HfPdSe4 in P2/m, -3% biaxial strain in the (100) plane; rev-vdW-DF2; lattice parameter a 6.125 Å; lattice constant b 3.640 Å; c lattice constant 5.983 Å; mass per unit volume 7.486 g/cc; mean distance to the closest neighbouring atom 2.583 Å; smallest first-neighbour distance of palladium 2.545 Å
SnSiO4 in C2, +3% uniaxial strain along [001]; DFT-PBEsol; lattice parameter a 5.275 Å; lattice constant b 9.194 Å; c lattice constant 9.173 Å; mass per unit volume 3.148 g/cc; mean distance to the closest neighbouring atom 1.702 Å; smallest first-neighbour distance of tin 1.921 Å
trigonal tellurium in P3121, ε_[1-100] = -2%, uniaxial; PBE+D3(BJ); lattice parameter a 4.251 Å; c lattice constant 5.988 Å; mass per unit volume 6.697 g/cc; mean distance to the closest neighbouring atom 2.931 Å; smallest first-neighbour distance of tellurium 2.931 Å; longest center-to-vertex distance in the Te coordination polyhedron 2.936 Å; vs experiment: unstrained Te (A8, hexagonal, P3121): a = 4.457, c = 5.927 Å (298 K); unstrained Te (hexagonal chains, P3121): density = 6.25 g/cm³ (298 K)
InGa2PAs2 in Imm2, -3% biaxial strain in the (001) plane; DFT-PBEsol; lattice parameter a 3.916 Å; lattice constant b 3.932 Å; c lattice constant 17.74 Å; mass per unit volume 5.290 g/cc; mean distance to the closest neighbouring atom 2.421 Å; smallest first-neighbour distance of gallium 2.364 Å
Mg2AuAg in Fm-3m, -1.5% equibiaxial strain in (111); DFT (LDA); lattice parameter a 6.396 Å; mass per unit volume 8.976 g/cc; mean distance to the closest neighbouring atom 2.754 Å; smallest first-neighbour distance of magnesium 2.754 Å; longest center-to-vertex distance in the Mg coordination polyhedron 2.817 Å; relative change in the (111) interplanar spacing 0.986 %
WMoSe3Te in Imm2; PBE+D3(BJ); lattice parameter a 3.336 Å; lattice constant b 26.11 Å; c lattice constant 5.767 Å; mass per unit volume 8.518 g/cc; mean distance to the closest neighbouring atom 2.564 Å
scandium tantalate (ScTaO4) in Pc; DFT-r2SCAN; lattice parameter a 5.037 Å; lattice constant b 5.083 Å; c lattice constant 5.180 Å; mass per unit volume 7.351 g/cc; mean distance to the closest neighbouring atom 1.996 Å; lattice parameter β (conventional cell) 99.04 degrees
cuprite-structure silver oxide; DFT (LDA); lattice parameter a 4.639 Å; mass per unit volume 7.707 g/cc; mean distance to the closest neighbouring atom 2.009 Å; vs experiment: a = 4.74 Å (C3 (cuprite type), diffraction), density = 7.2 g/cm³ (cubic, 298 K)
Al3B5N8 in Pmm2; rev-vdW-DF2; lattice parameter a 2.706 Å; lattice constant b 6.296 Å; c lattice constant 9.707 Å; mass per unit volume 2.481 g/cc; mean distance to the closest neighbouring atom 1.527 Å; smallest first-neighbour distance of nitrogen 1.388 Å
MoPt2Si3 in Pmc21, -1% biaxial strain in the (001) plane; DFT-PBEsol; lattice parameter a 3.453 Å; lattice constant b 9.053 Å; c lattice constant 5.505 Å; mass per unit volume 11.01 g/cc; mean distance to the closest neighbouring atom 2.427 Å; smallest first-neighbour distance of molybdenum 2.502 Å; vs experiment: MoPt2Si3 (Pmc21): a = 3.484, b = 9.151, c = 5.482 Å (293 K, diffraction, on the paper's own axes)
Li2TaNbO6 in R3; DFT-PBE; lattice parameter a 5.250 Å; c lattice constant 14.47 Å; mass per unit volume 5.534 g/cc; mean distance to the closest neighbouring atom 1.959 Å; smallest first-neighbour distance of tantalum 1.912 Å; longest center-to-vertex distance in the Ta coordination polyhedron 2.120 Å
fluorite cadmium fluoride; DFT-PBE; lattice parameter a 5.489 Å; mass per unit volume 6.042 g/cc; mean distance to the closest neighbouring atom 2.377 Å; vs experiment: a = 5.389 Å (fluorite), density = 6.386 g/cm³ (fluorite, 295 K, X-ray)